We ran PBEsol on LaNi3ZnAl (P2/m) and found that its longitudinal acoustic velocity (polycrystalline average) is 5.005 km/s, its transverse elastic wave velocity in the polycrystal is 2.538 km/s and its Debye temperature ΘD from the average sound velocity is 342.0 K.
We ran r2SCAN on RuO2 (Pa-3) and found that its isotropic Poisson ratio (VRH) is 0.276, its longitudinal acoustic velocity (polycrystalline average) is 8.253 km/s, its transverse elastic wave velocity in the polycrystal is 4.594 km/s and its Debye temperature ΘD from the average sound velocity is 719.9 K. Experimentally, RuO2 (P42/mnm) has a Debye temperature of 544 K (single crystal, calorimetric, T^3 term of specific heat down to 2 K).
When Be2TeO (Cmmm) is calculated with PBEsol, the reflectance at 589 nm is 22.17 %, the refractive index at 589 nm is 2.779, the imaginary refractive index (589 nm) is 0.045, the refractive index at 193 nm is 2.317 and the imaginary refractive index (193 nm) is 2.022.
We ran HSE06 on Pb2Sn2HgS5 (Cm) and found that its calculated bandgap energy is 1.03 eV.